Calculated properties

At the PBEsol level, Sr3CuRuO6 [C2/c] shows a volume of 13.5 Å³/atom.
At the MACE-MPA-0 (machine-learned potential) level, CrFe3 [P63/mmc] shows a lowest optical phonon at the zone centre (negative if imaginary) of 70.12 cm⁻¹.
At the r²SCAN+D3(BJ) level, monoclinic Zr2SOH2Br2 [Pm, #6] shows a shortest distance from S to its first shell of neighbours of 2.575 Å and a longest distance from S to its first shell of neighbours of 2.673 Å.
At the PET-OMat-S (machine-learned potential) level, tetragonal PtPdPb4 [P4/mmm, #123] shows a formation energy of -0.16 eV/atom.
At the PET-MAD-S 1.6+D3(BJ) (machine-learned potential) level, orthorhombic Rb2I3BrF2 [Pmm2, #25] shows a volume of 33.0 Å³/atom.
According to r²SCAN+D4, orthorhombic GaSCl [Amm2, #38] (+0.75% biaxial strain in the (001) plane) has a mean electron effective mass of 0.32 m_e.
At the HSE06 level, monoclinic Cr2HfTaC2N2 [C2/m, #12] shows a formation energy of -0.74 eV/atom.
At the PET-OMAD-S+D3(BJ) (machine-learned potential) level, monoclinic P4S9 (tetraphosphorus nonasulfide) [P21/c, #14] (+1% uniaxial strain along [100]) shows a volume of 22.1 Å³/atom. Experiment gives unstrained P4S9 (P21/c) a volume of 25.03 Å³/atom (diffraction).
At the r²SCAN level, tetragonal TiNb4C4 [I4/m, #87] (+1% uniaxial strain along [110]) shows a density of states within about 0.2 eV of the Fermi level of 0.457 states/eV per atom, an energy relative to the unstrained cell of 1.467 meV/atom and a uniaxial stress, positive in tension of 3.765 GPa.
At the vdW-DF3-opt2 level, CsLiHgF6 [P-31m] (remark: doubtful: it includes the strain energy of another functional's geometry) shows a formation energy of -1.79 eV/atom.
At the AM05 level, trigonal Hg3Zn5S7Se [P3m1, #156] shows a mean electron effective mass of 0.10 m_e.
According to BEEF-vdW, Ru2Ge [P63/mmc] has a theoretical band gap of 0.00 eV.
At the PBEsol level, rhombohedral AgLuS2 [R-3m, #166] shows a lowest optical phonon at the zone centre (negative if imaginary) of 40.93 cm⁻¹.
According to HSE06, monoclinic AgAu7CuSn2 [Cm, #8] has a volume of 18.8 Å³/atom.
According to PET-MAD-S 1.6 (machine-learned potential), tetragonal VAgZn6 [P4/mmm, #123] (remark: doubtful: it relaxed to a cell whose proportions differ from the given one's by over 8%) has a volume of 14.3 Å³/atom.
At the MACE-MPA-0 (machine-learned potential) level, NbN [Fm-3m] shows a longitudinal speed of sound in a polycrystal of 7.220 km/s, a transverse speed of sound in a polycrystal of 2.813 km/s and an elastic Debye temperature of 426.6 K. Measurements on it find a Debye temperature of 363 K (calorimetric, heat capacity). Measurements on NbN (hexagonal epsilon-NbN, P63/mmc) find a longitudinal speed of sound of 8.77 km/s (ceramic, 300 K, ultrasonic interferometry) and a transverse speed of sound of 4.91 km/s (ceramic, 300 K, ultrasonic interferometry).